Calculated properties

CdI2-type silicon disulfide (P-3m1, #164) was studied in r2SCAN+rVV10, where its V/N equals 18.3 Å^3/atom. As measured, SiS2 (I-42d) has a volume of 21.34 Å³/atom (diffraction).
Sr4Pt3Ag (Pmm2, #25) was studied in r2SCAN meta-GGA, where its V/N equals 27.4 Å^3/atom.
LiScO2 (I41/amd) was studied in r2SCAN meta-GGA, where its V/N equals 10.1 Å^3/atom.
ZrSnSe4 (Imm2, #44) was studied in optB86b-vdW, where its V/N equals 26.1 Å^3/atom.
Within HSE06 hybrid DFT, AgAl3As2Te2 (P-4m2, #115) is found to have a V/N of 26.6 Å^3/atom.
Y6AlSi2 (Immm, #71) was studied in r2SCAN meta-GGA, where its V/N equals 26.1 Å^3/atom.
Ru6Ga5Ge (P-3m1) was studied in r2SCAN meta-GGA, where its V/N equals 13.5 Å^3/atom.
Within r2SCAN meta-GGA, HfNbO4 (I41md, #109) is found to have a V/N of 12.3 Å^3/atom.